bcc Nb, at 12 GPa; PBEsol; density of states within about 0.2 eV of the Fermi energy 1.404 states/eV per atom; average Fermi velocity 5.989 10⁵ m/s; unscreened plasma energy averaged over polarisation directions 9.943 eV; ρ × λ (directional average) 3.662 10⁻¹⁶ Ω m² [observed: Nb (Im-3m) at ambient pressure: plasma energy = 7.21 eV (from infrared Drude fit, optical), product of resistivity and mean free path = 3.7 10⁻¹⁶ Ω m² (the empirical constant of Goodman and Kuhn)]